Simulation summary

crystal & space group & case & theory & remark & result & measured \\
\hline
Ag$_{2}$GeSSe$_{2}$ & Imm2 & - & HSEsol & - & V/N 23.5 Å^3/atom & - \\
Ni$_{4}$W & I4/m & - & DFT (PBEsol) & - & Debye characteristic temperature from elastic data 438.4 K & - \\
TaPt3 & Pm-3m & - & BLYP & - & V/N 16.7 Å^3/atom & TaPt3 (Pmmn): volume = 15.39 Å³/atom (diffraction) \\
BiLi$_{2}$NaBr$_{6}$ & R-3 & - & PBEsol+D3 & - & V/N 27.0 Å^3/atom & - \\
Pb$_{7}$STe$_{6}$ & R-3m & - & DFT (PBEsol) & - & formation energy per atom -0.39 eV atom⁻¹ & - \\
Ga$_{3}$In$_{2}$As$_{2}$Sb$_{3}$ & R3m & - & LC-ωPBE & - & computed minimum vertical band gap 3.977 eV & - \\
Ti$_{3}$WSi$_{4}$ & Pmm2 & - & rSCAN & - & density of states N(E) averaged over approximately E$_{F}$ ± 0.2 eV 0.450 states/eV per atom & - \\
ZnBeSe$_{2}$ & R-3m & - & DFT (LDA) & - & V/N 16.0 Å^3/atom & - \\
AgBa$_{4}$NaC$_{2}$O$_{10}$ & I-42m & at 12 GPa & DFT (PBEsol) & - & lowest Γ-point phonon frequency excluding acoustic modes (imaginary reported as negative) -32.17 cm^-1; orientationally averaged electronic relative permittivity ε$_{r}$,∞ 3.982; directionally averaged long-wavelength refractive index 1.996; optical birefringence (extraordinary minus ordinary) -0.048 & - \\
SnCr$_{2}$MgO$_{6}$ & R3 & - & hybrid DFT (HSE06) & without LO-TO splitting & highest phonon wavenumber at q = 0 (without LO–TO splitting) 681 cm^-1 & - \\
CuSn$_{3}$O$_{4}$ & Amm2 & - & rVV10 & - & formation energy per atom -1.19 eV atom⁻¹ & - \\
ZnCuIr$_{2}$ & P4mm & - & DFT (r2SCAN) & - & V/N 13.4 Å^3/atom & - \\
Pt$_{3}$CoO$_{6}$ & Cmmm & at 8 GPa & AM05+U+SOC & not the ground state & largest on-site spin moment 2.768 μ_B; magnitude of the largest atomic orbital magnetic moment 0.249 μ_B & - \\
zinc-blende beryllium sulfide & - & +2% (111) biaxial strain & PBEsol on HSE06 bands+SOC & - & isotropic average of the electron mobility at room temperature 402.2 cm² V⁻¹ s⁻¹; average in-plane electron mobility at room temperature (strain plane) 405.4 cm² V⁻¹ s⁻¹; electron mobility μ$_{e}$ normal to the strain plane at room temperature 396.0 cm² V⁻¹ s⁻¹; directionally averaged hole mobility at room temperature 182.9 cm² V⁻¹ s⁻¹; average μ$_{h}$ in the strain plane at room temperature 84.25 cm² V⁻¹ s⁻¹; component of the hole mobility tensor normal to the strained plane at room temperature 380.3 cm² V⁻¹ s⁻¹ & - \\
GaHgPdBa & R3m & - & PET-MAD-S 1.6 (machine-learned potential) & without LO-TO splitting & highest phonon wavenumber at q = 0 (without LO–TO splitting) 158 cm^-1 & - \\
magnesium oxide & P4$_{2}$/mnm & uniaxially strained by -1% along [110] & DFT (r2SCAN) & - & isotropic average of the lattice thermal conductivity tensor at room temperature 79.63 W/(m·K); lattice thermal conductivity perpendicular to the c axis at room temperature 71.35 W/(m·K); c-axis phonon thermal conductivity κ$_{ph}$ at room temperature 96.19 W/(m·K); mean κ$_{lat}$ of the monoisotopic crystal at room temperature 86.73 W/(m·K) & unstrained MgO (Fm-3m): thermal conductivity = 36 W/(m K) (approximate value), thermal conductivity = 40 W/(m K) (298 K); unstrained MgO (cubic, Fm-3m): thermal conductivity = 36 W/(m K) \\